Relaxed structures from a DFT study of interstitial Ti in SnO (P4/nmm)

They can include metastable forms and reference structures, such as a clean host or a free molecule. Learned potentials proposed many of the starting structures, and made any amorphous part.

A periodic cell (O50Sn50Ti, atomic moments summing to 1.1 μB), relaxed in r2SCAN+rVV10:
101
Lattice="0 -11.3837 4.7668 -7.5891 3.7946 9.5336 -11.3837 3.7946 -4.7668" pbc="T T T"
Sn -12.32 -0.97 -1.166
Sn -8.534 2.806 -1.172
Sn -8.533 -1.043 -1.059
Sn -12.345 2.823 -1.145
O -12.32 -2.843 0.044
O -10.447 -0.967 0.044
O -2.838 -0.959 -0.009
O -12.333 0.934 -0.003
O -8.537 0.914 -0.015
O -4.737 0.934 0.013
O -10.429 2.828 -0.017
O -14.22 2.858 0.022
Ti -8.526 -4.756 0.124
O -4.748 -2.828 0.057
O -6.62 -0.962 0.051
O -10.45 -4.765 0.374
O -6.601 -4.754 0.394
O -8.527 -2.831 0.385
Sn -14.218 4.79 1.132
Sn -2.806 -2.85 1.154
Sn -14.225 0.939 1.152
Sn -2.856 0.923 1.172
Sn -10.435 0.966 1.156
Sn -6.645 0.968 1.159
Sn -10.575 -6.82 1.367
Sn -6.466 -6.807 1.365
Sn -10.577 -2.705 1.365
Sn -6.482 -2.693 1.376
Sn -12.311 -0.908 3.511
Sn -8.562 2.825 3.526
Sn -16.119 2.919 3.457
Sn -12.304 2.891 3.527
Sn -4.695 -8.576 3.611
Sn -12.307 -4.759 3.568
Sn -8.529 -4.733 3.648
Sn -4.724 -4.745 3.616
Sn -8.537 -0.925 3.611
Sn -4.717 -0.922 3.626
Sn -0.851 -8.557 3.712
O -16.124 1.023 4.531
O -14.193 -0.931 4.567
O -6.646 2.826 4.627
O -14.222 2.892 4.627
O -6.635 -8.559 4.739
O -8.531 -6.65 4.735
O -4.733 -6.668 4.749
O -12.318 -6.648 4.749
O -14.211 -4.753 4.662
O -12.316 -2.83 4.664
O -10.447 -0.924 4.736
O -12.318 0.983 4.652
O -8.557 0.964 4.748
O -10.434 2.859 4.716
O -16.113 4.772 4.719
O -12.31 4.76 4.734
O -0.929 -10.472 4.82
O -2.808 -8.561 4.769
O -2.841 -4.759 4.762
O -10.425 -4.737 4.762
O -6.634 -4.741 4.766
O -8.538 -2.829 4.766
O -4.733 -2.836 4.755
O -6.632 -0.916 4.758
O -4.728 0.971 4.751
O -18.033 6.63 4.804
Sn -14.228 -2.839 5.775
Sn -14.24 0.976 5.763
Sn -6.636 -6.661 5.895
Sn -2.864 -6.655 5.921
Sn -10.428 -6.647 5.904
Sn -10.469 -2.813 5.89
Sn -6.632 -2.82 5.91
Sn -10.465 0.976 5.877
Sn -6.642 0.999 5.88
Sn -18.004 4.681 5.871
Sn -14.216 4.698 5.877
Sn -16.142 -0.935 7.082
Sn -8.578 -4.735 8.224
Sn -4.741 -4.733 8.218
Sn -4.733 -8.575 8.257
Sn -12.331 -4.722 8.347
Sn -8.581 -0.898 8.279
Sn -12.333 2.83 8.375
Sn -8.526 2.855 8.36
Sn -16.116 -4.652 8.462
Sn -12.421 -0.942 8.476
O -4.741 -6.685 9.314
O -6.691 -4.728 9.298
O -8.559 -6.636 9.383
O -8.555 -2.811 9.376
O -6.638 -0.905 9.37
O -10.417 -4.725 9.479
O -10.453 -0.933 9.5
O -8.535 0.949 9.511
O -14.194 -4.742 9.568
O -12.32 -2.861 9.579
O -16.109 -2.888 9.921
Sn -6.649 -6.635 10.511
Sn -6.641 -2.82 10.499
Sn -10.402 -6.626 10.623
Sn -10.361 -2.844 10.637

A periodic cell (O50Sn50Ti, charge +1, atomic moments summing to 0.5 μB), relaxed in r2SCAN+rVV10 with forces of up to 0.11 eV/Å left:
101
Lattice="0 -11.3837 4.7668 -7.5891 3.7946 9.5336 -11.3837 3.7946 -4.7668" pbc="T T T"
Sn -12.311 -0.965 -1.183
Sn -12.35 2.833 -1.173
Sn -8.535 2.824 -1.187
Sn -8.533 -1 -1.076
O -2.835 -0.961 -0.052
O -12.317 -2.841 0.023
O -4.737 -2.831 0.039
O -10.442 -0.953 0.035
O -6.621 -0.954 0.032
O -12.328 0.94 -0.038
O -8.534 0.934 -0.025
O -4.738 0.932 -0.02
O -10.435 2.844 -0.039
O -14.22 2.859 -0.001
Ti -8.525 -4.757 0.155
O -10.442 -4.766 0.316
O -6.608 -4.751 0.333
O -8.526 -2.838 0.322
Sn -2.789 -2.841 1.132
Sn -14.217 0.943 1.122
Sn -2.863 0.915 1.145
Sn -10.439 0.984 1.14
Sn -6.638 0.982 1.142
Sn -14.217 4.776 1.124
Sn -10.583 -6.818 1.339
Sn -6.462 -6.803 1.348
Sn -10.577 -2.696 1.329
Sn -6.474 -2.684 1.345
Sn -16.119 2.921 3.446
Sn -12.286 -0.907 3.492
Sn -8.56 2.829 3.526
Sn -12.307 2.883 3.522
Sn -4.704 -8.569 3.595
Sn -12.31 -4.758 3.557
Sn -8.537 -4.733 3.627
Sn -4.719 -4.743 3.584
Sn -8.526 -0.921 3.595
Sn -4.717 -0.927 3.606
Sn -0.879 -8.552 3.69
O -14.202 -0.935 4.5
O -16.135 0.999 4.476
O -6.63 2.852 4.646
O -6.632 -8.547 4.721
O -4.729 -6.658 4.725
O -12.332 -6.638 4.727
O -8.541 -6.643 4.724
O -2.828 -4.755 4.726
O -14.219 -4.732 4.676
O -10.434 -4.73 4.744
O -6.636 -4.74 4.726
O -12.327 -2.82 4.671
O -8.541 -2.832 4.744
O -4.727 -2.841 4.73
O -10.434 -0.916 4.726
O -6.628 -0.922 4.745
O -12.33 0.972 4.676
O -8.538 0.976 4.738
O -4.726 0.97 4.734
O -14.233 2.861 4.653
O -10.437 2.86 4.708
O -16.113 4.761 4.717
O -12.328 4.751 4.717
O -0.934 -10.469 4.796
O -2.814 -8.557 4.753
O -18.027 6.628 4.791
Sn -14.241 -2.816 5.7
Sn -14.259 0.948 5.695
Sn -6.637 -6.651 5.87
Sn -10.441 -6.641 5.885
Sn -2.865 -6.645 5.899
Sn -10.457 -2.812 5.879
Sn -6.628 -2.83 5.879
Sn -10.449 0.973 5.875
Sn -6.629 0.991 5.874
Sn -18.012 4.684 5.871
Sn -14.219 4.694 5.883
Sn -16.134 -0.945 7.048
Sn -4.741 -4.733 8.122
Sn -4.727 -8.586 8.236
Sn -8.589 -4.742 8.207
Sn -12.339 -4.724 8.345
Sn -8.571 -0.911 8.271
Sn -8.518 2.858 8.338
Sn -12.333 2.83 8.355
Sn -16.109 -4.68 8.453
Sn -12.381 -0.949 8.461
O -4.727 -6.662 9.249
O -6.674 -4.727 9.242
O -8.54 -6.633 9.417
O -8.538 -2.834 9.387
O -6.635 -0.93 9.387
O -10.427 -4.738 9.464
O -10.432 -0.939 9.493
O -8.522 0.952 9.474
O -14.194 -4.742 9.571
O -12.31 -2.858 9.578
O -16.113 -2.879 9.872
Sn -6.62 -6.614 10.442
Sn -6.624 -2.844 10.44
Sn -10.417 -6.624 10.621
Sn -10.36 -2.852 10.639

A periodic cell (O24Sn24Ti, charge +2), relaxed in HSE06 with forces of up to 0.11 eV/Å left:
49
Lattice="7.5891 -3.7946 4.7668 3.7946 7.5891 -4.7668 -3.7946 7.5891 4.7668" pbc="T T T"
Sn 2.898 10.446 -1.177
Sn 6.632 6.606 -1.077
Sn 2.87 6.551 -0.996
O 0.987 10.441 -0.183
O 8.541 6.622 0.046
O 2.854 8.537 0.016
O 6.621 8.535 0
O 2.843 12.355 0.03
O 6.63 4.724 0.096
O 10.448 4.724 0.084
O 0.94 6.635 0.074
O 4.757 6.628 0.125
O 0.919 14.234 0.078
Ti 2.82 2.822 0.244
O 4.724 2.804 0.348
O 2.817 0.928 0.425
O 0.929 2.848 0.429
O 2.843 4.724 0.359
Sn 0.933 8.582 1.006
Sn 0.924 12.291 1.023
Sn 8.551 4.723 1.182
Sn 4.74 8.575 1.18
Sn 0.776 0.768 1.4
Sn 4.921 0.792 1.381
Sn 0.77 4.904 1.386
Sn 4.887 4.87 1.366
Sn -0.989 10.397 2.364
Sn 6.675 6.661 3.467
Sn 6.685 2.775 3.583
Sn 2.777 6.686 3.591
Sn 6.671 10.512 3.561
Sn 2.807 2.829 3.661
Sn 2.778 10.44 3.737
Sn 6.704 -0.955 3.787
Sn -0.95 6.73 3.778
O 4.729 6.657 4.549
O 6.671 8.584 4.542
O 6.658 4.698 4.558
O 4.726 2.85 4.705
O 2.841 4.768 4.724
O 4.761 10.436 4.724
O 0.96 2.868 4.808
O 2.864 8.525 4.844
O 6.633 0.973 4.86
O 0.96 6.659 4.859
Sn 4.765 4.761 5.697
Sn 4.83 8.532 5.744
Sn 4.701 0.964 5.923
Sn 0.955 4.737 5.947

A periodic cell (O24Sn24Ti, charge +1, net moment 1 μB), relaxed in HSE06 with forces of up to 0.17 eV/Å left:
49
Lattice="7.5891 -3.7946 4.7668 3.7946 7.5891 -4.7668 -3.7946 7.5891 4.7668" pbc="T T T"
Sn 2.89 10.436 -1.192
Sn 6.638 6.614 -1.09
Sn 2.846 6.53 -0.995
O 1.017 10.47 -0.147
O 8.516 2.853 -0.006
O 2.836 8.512 -0.002
O 6.609 8.523 0.037
O 4.727 10.41 0.042
O 10.423 4.705 0.066
O 6.635 4.755 0.104
O 0.935 6.632 0.107
O 4.742 6.61 0.101
O 8.561 6.636 0.054
Ti 2.825 2.819 0.202
O 2.858 0.929 0.439
O 0.932 2.809 0.422
O 4.741 2.834 0.39
O 2.82 4.723 0.418
Sn 0.939 8.592 1.036
Sn 0.991 12.362 1.05
Sn 8.553 4.731 1.192
Sn 4.718 8.554 1.185
Sn 0.787 0.74 1.356
Sn 4.917 0.798 1.395
Sn 0.777 4.891 1.395
Sn 4.887 4.879 1.384
Sn -0.947 10.437 2.369
Sn 6.668 6.667 3.542
Sn 6.636 10.491 3.536
Sn 2.788 2.796 3.639
Sn 6.689 2.789 3.594
Sn 2.785 6.682 3.596
Sn -0.913 6.772 3.71
Sn 6.72 -0.968 3.778
Sn 2.763 10.452 3.753
O 4.728 2.799 4.635
O 6.658 4.697 4.609
O 4.7 6.641 4.599
O 6.66 8.607 4.598
O 2.784 4.733 4.659
O -0.891 4.792 4.69
O -2.854 6.696 4.703
O 6.662 0.96 4.84
O 2.856 8.538 4.841
O 0.98 6.687 4.859
Sn 4.726 4.718 5.774
Sn 4.809 8.533 5.782
Sn 4.718 0.972 5.908
Sn 0.946 4.734 5.896

A periodic cell (O24Sn24Ti, net moment 2 μB), relaxed in HSE06:
49
Lattice="7.5891 -3.7946 4.7668 3.7946 7.5891 -4.7668 -3.7946 7.5891 4.7668" pbc="T T T"
Sn 2.884 10.431 -1.201
Sn 6.632 6.609 -1.088
Sn 2.862 6.477 -1.036
O 2.883 8.485 -0.09
O 1.041 10.453 -0.12
O 0.945 6.585 0.022
O 8.557 6.628 0.046
O 6.599 8.515 0.044
O 4.716 10.419 0.044
O 10.436 4.71 0.055
O 6.628 4.756 0.097
O 4.749 6.588 0.1
Ti 2.827 2.824 0.158
O 0.923 2.818 0.439
O 4.753 2.848 0.411
O 2.86 0.925 0.476
O 2.838 4.731 0.46
Sn 0.99 8.549 1.083
Sn 0.993 12.354 1.064
Sn 8.549 4.713 1.158
Sn 4.691 8.535 1.158
Sn 0.795 0.751 1.364
Sn 4.933 0.814 1.376
Sn 0.788 4.902 1.383
Sn 4.884 4.865 1.405
Sn -0.933 10.446 2.374
Sn 6.637 10.486 3.533
Sn 6.672 2.803 3.591
Sn 2.799 6.675 3.584
Sn 6.662 6.657 3.606
Sn 2.796 2.807 3.662
Sn -0.918 6.804 3.713
Sn 2.725 10.465 3.708
Sn 6.744 -0.959 3.775
O 4.69 6.649 4.642
O 6.657 8.625 4.627
O 4.708 2.802 4.686
O 2.785 4.727 4.694
O 6.66 4.683 4.661
O -0.895 4.803 4.678
O -2.849 6.705 4.718
O 4.711 10.488 4.667
O 6.643 0.961 4.841
O 0.979 6.684 4.847
O 2.815 8.551 4.756
Sn 4.729 4.732 5.82
Sn 4.775 8.58 5.825
Sn 4.716 0.961 5.918
Sn 0.932 4.744 5.89

A periodic cell (O24Sn24Ti, charge -1, net moment 1 μB), relaxed in HSE06 with forces of up to 0.13 eV/Å left:
49
Lattice="7.5891 -3.7946 4.7668 3.7946 7.5891 -4.7668 -3.7946 7.5891 4.7668" pbc="T T T"
Sn 2.878 10.436 -1.211
Sn 6.636 6.63 -1.101
Sn 2.85 6.446 -1.036
O 2.864 8.463 -0.106
O 1.067 10.466 -0.108
O 0.947 6.571 0.033
Ti 2.839 2.826 0.126
O 10.411 4.707 0.053
O 6.629 4.78 0.089
O 4.739 6.581 0.082
O 8.559 6.645 0.053
O 6.577 8.517 0.077
O 4.685 10.392 0.055
O 0.926 2.807 0.42
O 4.774 2.854 0.435
O 2.884 0.926 0.486
O 2.842 4.732 0.503
Sn 0.988 8.556 1.093
Sn 1.006 12.362 1.138
Sn 8.541 4.724 1.163
Sn 4.663 8.524 1.157
Sn 0.809 0.734 1.333
Sn 4.936 0.814 1.375
Sn 0.791 4.89 1.385
Sn 4.888 4.871 1.402
Sn -0.91 10.466 2.365
Sn 6.624 10.477 3.516
Sn 6.66 2.801 3.586
Sn 2.802 6.654 3.587
Sn 6.667 6.667 3.646
Sn 2.786 2.808 3.665
Sn -0.918 6.817 3.678
Sn 2.729 10.468 3.724
Sn 6.744 -0.972 3.767
O 4.715 2.755 4.632
O -0.857 4.807 4.608
O -2.848 6.749 4.631
O 2.726 4.721 4.663
O 6.672 4.663 4.673
O 4.675 6.636 4.657
O 6.659 8.649 4.657
O 4.692 10.486 4.711
O 6.656 0.945 4.825
O 0.982 6.709 4.838
O 2.826 8.552 4.753
Sn 4.717 0.98 5.907
Sn 0.914 4.75 5.859
Sn 4.774 4.758 5.927
Sn 4.78 8.561 5.85

A periodic cell (O24Sn24Ti, charge +4), relaxed in HSE06 with forces of up to 0.14 eV/Å left:
49
Lattice="7.5891 -3.7946 4.7668 3.7946 7.5891 -4.7668 -3.7946 7.5891 4.7668" pbc="T T T"
Sn 2.922 6.557 -1.158
Sn 2.862 2.771 -1.105
Sn 6.65 6.277 -1.061
Sn 2.857 10.492 -1.1
O 0.778 2.861 -0.126
O 1.048 6.543 -0.064
O 2.982 8.499 -0.067
O 4.878 2.681 -0.034
O 2.902 4.583 0.002
O 6.748 4.551 0.01
O 4.847 6.425 0.048
O 0.75 14.405 -0.004
O 8.329 6.81 0.054
O 1.036 10.371 0.08
O 2.697 1.012 0.444
Sn 0.389 1.062 0.962
Sn 4.781 8.505 1.02
Sn 0.98 4.719 1.106
Sn 0.927 12.324 1.122
Sn 5.148 0.964 1.167
Sn 4.738 4.596 1.177
Sn 8.519 4.606 1.197
Sn 1.055 8.463 1.151
Ti 2.675 0.985 2.306
Sn 6.6 10.349 3.496
Sn 6.461 -0.777 3.579
Sn 6.759 6.525 3.596
Sn 2.963 6.681 3.605
Sn 2.981 10.303 3.589
Sn 6.666 2.834 3.672
Sn 2.822 3.257 3.728
Sn -1.001 6.755 3.736
O 2.379 1.007 4.113
O 6.344 -2.687 4.554
O 6.777 8.463 4.627
O 4.904 6.585 4.718
O 4.578 2.87 4.818
O 0.955 3.087 4.795
O 6.711 4.605 4.832
O -1.032 4.904 4.785
O 0.948 6.819 4.771
O 3.061 8.46 4.831
O 4.87 10.316 4.814
O 6.588 1.02 4.88
O 2.844 4.942 4.862
Sn 0.889 4.9 5.946
Sn 4.999 8.444 5.907
Sn 4.781 1.002 5.984
Sn 4.841 4.793 5.976

A periodic cell (O24Sn24Ti, charge +4, net moment 2 μB), relaxed in HSE06 with forces of up to 0.10 eV/Å left:
49
Lattice="7.5891 -3.7946 4.7668 3.7946 7.5891 -4.7668 -3.7946 7.5891 4.7668" pbc="T T T"
Sn 2.817 2.765 -1.06
Sn 6.612 6.288 -1.079
Sn 2.902 6.535 -1.148
Sn 2.866 10.49 -1.123
O 10.19 4.831 -0.173
O 4.864 2.714 -0.057
O 2.992 8.487 -0.101
O 0.772 2.85 -0.044
O 2.87 4.589 0.038
O 6.731 4.562 0.007
O 4.792 6.44 0.037
O 1.046 6.587 -0.049
O 8.371 6.738 0.039
O 1.039 10.366 0.039
O 0.778 14.355 -0.032
O 2.753 1.045 0.449
Sn 0.448 0.99 1.022
Sn 4.796 8.518 1.006
Sn 5.137 0.96 1.123
Sn 0.94 4.738 1.13
Sn 1.085 8.476 1.125
Sn 0.924 12.333 1.104
Sn 4.732 4.605 1.175
Sn 8.512 4.625 1.177
Ti 2.738 1.006 2.35
Sn 6.597 10.358 3.495
Sn 6.496 -0.837 3.591
Sn 6.735 6.528 3.604
Sn 2.937 6.667 3.606
Sn 2.96 10.324 3.567
Sn 6.658 2.863 3.669
Sn 2.783 3.268 3.748
Sn -0.993 6.756 3.712
O 2.545 1.013 4.245
O 6.749 8.46 4.629
O 4.876 6.594 4.733
O 0.961 6.797 4.74
O 6.582 1.035 4.834
O 4.61 2.914 4.795
O 0.921 3.045 4.83
O 6.727 4.644 4.85
O -1.016 4.897 4.763
O 3.053 8.47 4.783
O 4.841 10.328 4.787
O 2.829 4.948 4.894
Sn 4.747 0.995 5.915
Sn 4.969 8.469 5.887
Sn 4.831 4.793 5.984
Sn 0.876 4.886 5.96

A periodic cell (O24Sn24Ti, charge -2), relaxed in HSE06 with forces of up to 0.12 eV/Å left:
49
Lattice="7.5891 -3.7946 4.7668 3.7946 7.5891 -4.7668 -3.7946 7.5891 4.7668" pbc="T T T"
Sn 2.876 10.424 -1.227
Sn 2.845 6.428 -1.073
Sn 6.625 6.631 -1.123
O 2.904 8.444 -0.194
O 0.94 6.504 -0.059
O 1.088 10.457 -0.089
O 10.444 4.74 0.046
O 8.539 6.632 0.026
Ti 2.844 2.831 0.132
O 6.604 4.779 0.062
O 4.741 6.576 0.066
O 6.559 8.513 0.074
O 4.669 10.395 0.051
O 0.935 2.837 0.439
O 2.88 0.938 0.503
O 4.77 2.866 0.469
O 2.865 4.749 0.512
Sn 8.536 4.702 1.112
Sn 4.63 8.509 1.128
Sn 0.992 8.552 1.164
Sn 1.003 12.339 1.16
Sn 0.814 0.735 1.342
Sn 4.961 0.829 1.361
Sn 0.804 4.911 1.369
Sn 4.89 4.87 1.407
Sn -0.877 10.47 2.404
Sn 6.616 10.476 3.513
Sn 6.639 2.805 3.591
Sn 2.81 6.65 3.591
Sn 2.797 2.821 3.683
Sn 6.664 6.652 3.683
Sn -0.917 6.82 3.678
Sn 2.73 10.456 3.687
Sn 6.758 -0.952 3.769
O -0.856 4.821 4.582
O -2.842 6.765 4.641
O 4.702 10.573 4.589
O 4.698 2.743 4.674
O 2.712 4.712 4.69
O 6.675 4.653 4.718
O 4.671 6.632 4.705
O 2.769 8.554 4.69
O 6.657 8.661 4.683
O 6.627 0.928 4.844
O 0.965 6.702 4.838
Sn 4.701 0.97 5.913
Sn 0.903 4.751 5.853
Sn 4.803 4.783 5.996
Sn 4.832 8.524 5.953

A periodic cell (O24Sn24Ti, charge -4), relaxed in HSE06 with forces of up to 0.10 eV/Å left:
49
Lattice="7.5891 -3.7946 4.7668 3.7946 7.5891 -4.7668 -3.7946 7.5891 4.7668" pbc="T T T"
Sn 2.758 6.493 -1.072
Sn 6.55 6.485 -1.074
Sn 2.93 10.574 -1.096
O 4.423 2.905 -0.763
O 8.565 3.025 -0.099
O 2.97 8.465 -0.114
O 2.369 4.73 0.006
O 6.488 8.45 0.009
O 4.627 6.443 0.074
O 8.348 6.593 0.119
O 4.731 10.426 0.128
O 1.298 10.478 0.138
O 6.538 4.603 0.174
O 0.838 6.861 0.177
Ti 3.102 2.842 0.494
O 2.933 0.765 0.603
O 1.033 2.691 0.681
Sn 4.686 8.465 1.143
Sn 8.572 4.764 1.157
Sn 1.255 8.645 1.331
Sn 0.719 12.211 1.255
Sn 0.869 0.682 1.393
Sn 0.863 4.93 1.414
Sn 5.026 0.885 1.491
Sn 4.805 4.801 1.516
Sn -0.938 10.147 2.487
Sn 6.329 6.466 3.401
Sn 2.831 6.828 3.488
Sn 2.821 10.567 3.543
Sn 2.757 2.718 3.609
Sn 6.67 10.532 3.571
Sn 7.3 -0.977 3.725
Sn 6.696 2.808 3.653
Sn -0.886 6.868 3.753
O 6.284 4.682 4.548
O 2.867 4.599 4.614
O -2.837 6.813 4.608
O 4.663 2.597 4.662
O -0.708 4.938 4.689
O 4.63 6.796 4.71
O 2.82 8.812 4.714
O 6.672 -2.785 4.819
O 1.197 6.76 4.797
O 6.626 8.809 4.777
O 6.772 0.867 4.896
Sn 4.608 4.556 5.796
Sn 4.73 0.827 5.933
Sn 1.018 4.859 5.89
Sn 4.777 8.687 5.855

A periodic cell (O24Sn24Ti, charge -3, net moment 1 μB), relaxed in HSE06:
49
Lattice="7.5891 -3.7946 4.7668 3.7946 7.5891 -4.7668 -3.7946 7.5891 4.7668" pbc="T T T"
Sn 6.616 6.524 -1.142
Sn 2.895 10.439 -1.126
Sn 2.821 6.467 -1.003
O 4.438 2.911 -0.717
O 2.971 8.441 -0.085
O 1.081 10.404 -0.052
O 4.793 6.505 0.049
O 6.577 8.496 -0.037
O 0.881 14.246 0.004
O 6.586 4.558 0.129
O 8.391 6.568 0.068
O 0.829 6.713 0.077
O 4.741 10.424 0.1
Ti 3.023 2.819 0.461
O 2.716 4.889 0.465
O 2.815 0.777 0.555
O 0.967 2.835 0.644
Sn 8.593 4.734 1.103
Sn 4.73 8.465 1.137
Sn 0.902 12.275 1.2
Sn 0.971 8.6 1.253
Sn 0.798 0.756 1.397
Sn 0.795 4.923 1.433
Sn 4.96 0.818 1.487
Sn 4.85 4.828 1.46
Sn -1.001 10.347 2.531
Sn 2.752 10.496 3.53
Sn 6.694 10.457 3.529
Sn 2.768 2.778 3.606
Sn 6.665 2.836 3.597
Sn 6.586 6.65 3.596
Sn 2.827 6.785 3.581
Sn 7.178 -0.929 3.686
Sn -0.958 6.832 3.774
O 2.834 4.697 4.606
O 6.481 4.728 4.628
O 4.861 10.546 4.64
O 6.738 -2.774 4.739
O 4.677 2.722 4.659
O -0.84 4.833 4.731
O 6.659 8.589 4.652
O 6.691 0.903 4.839
O 1.061 6.731 4.83
O 4.656 6.755 4.774
O 2.786 8.764 4.771
Sn 4.668 4.658 5.813
Sn 4.709 0.863 5.876
Sn 0.974 4.792 5.894
Sn 4.79 8.687 5.882

A periodic cell (O24Sn24Ti, charge +3, net moment 1 μB), relaxed in HSE06 with forces of up to 0.15 eV/Å left:
49
Lattice="7.5891 -3.7946 4.7668 3.7946 7.5891 -4.7668 -3.7946 7.5891 4.7668" pbc="T T T"
Sn 6.601 6.253 -1.072
Sn 2.893 6.542 -1.145
Sn 2.855 10.489 -1.126
Sn 2.825 2.765 -1.045
O 4.855 2.691 -0.057
O 1.013 6.565 -0.054
O 2.974 8.498 -0.081
O 0.775 2.851 -0.033
O 6.7 4.544 0.023
O 2.867 4.597 0.04
O 8.378 6.651 0.025
O 1.039 10.39 0.045
O 0.797 14.347 0.001
O 4.822 6.457 0.061
O 2.719 1.024 0.494
Sn 4.79 8.529 1.024
Sn 0.464 0.996 1.056
Sn 5.147 0.962 1.127
Sn 0.898 4.741 1.13
Sn 1.06 8.481 1.135
Sn 0.927 12.338 1.107
Sn 4.724 4.601 1.184
Sn 8.528 4.652 1.167
Ti 2.773 1 2.38
Sn 6.611 10.376 3.505
Sn 6.516 -0.847 3.579
Sn 6.643 2.867 3.649
Sn 6.742 6.537 3.59
Sn 2.942 6.667 3.585
Sn 2.966 10.321 3.568
Sn 2.782 3.281 3.727
Sn -0.994 6.767 3.724
O 2.683 1.017 4.306
O 6.446 -2.771 4.587
O 6.75 8.469 4.636
O 4.875 6.588 4.711
O 0.96 6.812 4.739
O 6.526 1.013 4.81
O 0.936 3.03 4.822
O 4.628 2.966 4.754
O 6.73 4.662 4.829
O -1.008 4.895 4.757
O 3.048 8.475 4.777
O 4.848 10.34 4.781
O 2.804 4.942 4.88
Sn 4.638 0.99 5.831
Sn 0.868 4.89 5.95
Sn 4.972 8.467 5.891
Sn 4.843 4.803 5.97

A periodic cell (O24Sn24Ti), relaxed in HSE06 with forces of up to 0.14 eV/Å left:
49
Lattice="7.5891 -3.7946 4.7668 3.7946 7.5891 -4.7668 -3.7946 7.5891 4.7668" pbc="T T T"
Sn 2.886 10.441 -1.197
Sn 6.641 6.628 -1.099
Sn 2.842 6.496 -0.996
O 1.042 10.485 -0.126
O 8.495 2.852 0.033
O 2.83 8.489 -0.021
O 10.401 4.706 0.064
O 6.637 4.769 0.099
O 0.944 6.616 0.115
O 4.739 6.595 0.09
O 8.564 6.652 0.063
O 6.592 8.527 0.063
O 4.703 10.386 0.056
Ti 2.83 2.816 0.155
O 0.933 2.805 0.409
O 4.756 2.834 0.406
O 2.871 0.931 0.455
O 2.828 4.72 0.462
Sn 0.947 8.592 1.048
Sn 1.016 12.395 1.111
Sn 8.548 4.74 1.198
Sn 4.701 8.541 1.189
Sn 0.799 0.724 1.333
Sn 4.91 0.805 1.404
Sn 0.784 4.878 1.399
Sn 4.888 4.877 1.393
Sn -0.924 10.445 2.354
Sn 6.621 10.481 3.524
Sn 2.777 2.793 3.633
Sn 6.686 2.793 3.593
Sn 2.787 6.67 3.599
Sn 6.672 6.671 3.588
Sn -0.918 6.797 3.666
Sn 6.727 -0.974 3.775
Sn 2.759 10.45 3.766
O 4.728 2.762 4.579
O 2.731 4.727 4.625
O 6.67 4.681 4.63
O -0.853 4.807 4.618
O 4.688 6.625 4.615
O -2.858 6.745 4.618
O 6.663 8.623 4.632
O 6.672 0.955 4.829
O 0.973 6.718 4.848
O 2.862 8.534 4.843
Sn 4.808 8.518 5.804
Sn 4.722 0.993 5.896
Sn 0.93 4.744 5.862
Sn 4.739 4.716 5.857

A periodic cell (O24Sn24Ti, charge +2), relaxed in DD-RSH-CAM:
49
Lattice="7.5891 -3.7946 4.7668 3.7946 7.5891 -4.7668 -3.7946 7.5891 4.7668" pbc="T T T"
Sn 2.896 10.443 -1.161
Sn 6.634 6.61 -1.061
Sn 2.87 6.554 -0.979
O 0.99 10.44 -0.186
O 8.536 6.622 0.05
O 2.856 8.536 0.016
O 6.622 8.537 0.004
O 2.845 12.352 0.027
O 6.63 4.727 0.1
O 10.446 4.725 0.09
O 0.941 6.632 0.075
O 4.758 6.628 0.126
O 0.924 14.236 0.08
Ti 2.823 2.823 0.237
O 2.819 0.93 0.42
O 0.934 2.846 0.425
O 4.725 2.807 0.354
O 2.848 4.722 0.363
Sn 0.938 8.578 0.983
Sn 0.931 12.294 0.999
Sn 8.552 4.727 1.176
Sn 4.738 8.574 1.165
Sn 0.781 0.773 1.382
Sn 4.915 0.796 1.364
Sn 0.774 4.897 1.366
Sn 4.886 4.87 1.355
Sn -0.98 10.395 2.347
Sn 6.672 6.66 3.486
Sn 6.68 2.776 3.607
Sn 2.781 6.683 3.613
Sn 6.669 10.509 3.587
Sn 2.809 2.828 3.666
Sn 6.697 -0.955 3.807
Sn -0.95 6.724 3.793
Sn 2.78 10.444 3.751
O 6.67 8.587 4.543
O 6.656 4.694 4.559
O 4.722 6.657 4.552
O 4.721 2.848 4.71
O 2.839 4.762 4.726
O 4.758 10.443 4.728
O 0.964 2.866 4.805
O 2.858 8.531 4.844
O 6.632 0.97 4.863
O 0.961 6.657 4.861
Sn 4.762 4.757 5.676
Sn 4.824 8.539 5.721
Sn 4.703 0.961 5.912
Sn 0.951 4.735 5.931

A periodic cell (O24Sn24Ti, charge +1, net moment 1 μB), relaxed in DD-RSH-CAM with forces of up to 0.19 eV/Å left:
49
Lattice="7.5891 -3.7946 4.7668 3.7946 7.5891 -4.7668 -3.7946 7.5891 4.7668" pbc="T T T"
Sn 2.888 10.436 -1.178
Sn 6.638 6.618 -1.07
Sn 2.847 6.535 -0.979
O 1.02 10.468 -0.156
O 8.517 2.853 0.004
O 2.832 8.513 0.002
O 6.607 8.526 0.039
O 4.728 10.408 0.037
O 10.422 4.706 0.072
O 6.634 4.757 0.106
O 0.934 6.636 0.104
O 4.741 6.611 0.102
O 8.556 6.637 0.059
Ti 2.829 2.822 0.214
O 2.863 0.931 0.426
O 0.936 2.81 0.416
O 4.741 2.835 0.389
O 2.821 4.722 0.415
Sn 0.936 8.594 1.018
Sn 0.992 12.353 1.036
Sn 8.551 4.733 1.176
Sn 4.716 8.555 1.167
Sn 0.793 0.746 1.332
Sn 4.917 0.798 1.371
Sn 0.781 4.893 1.373
Sn 4.885 4.878 1.363
Sn -0.944 10.441 2.345
Sn 6.677 2.792 3.613
Sn 2.79 6.675 3.613
Sn 6.663 6.667 3.564
Sn 6.639 10.488 3.559
Sn 2.793 2.799 3.655
Sn -0.916 6.757 3.728
Sn 6.71 -0.969 3.795
Sn 2.771 10.454 3.772
O 4.725 2.801 4.647
O 6.655 4.692 4.607
O 4.693 6.643 4.6
O 6.661 8.61 4.598
O 2.784 4.731 4.668
O -0.89 4.783 4.695
O -2.851 6.691 4.713
O 6.659 0.959 4.843
O 2.859 8.54 4.841
O 0.983 6.683 4.857
Sn 4.729 4.723 5.764
Sn 4.812 8.533 5.767
Sn 4.715 0.971 5.895
Sn 0.945 4.732 5.88
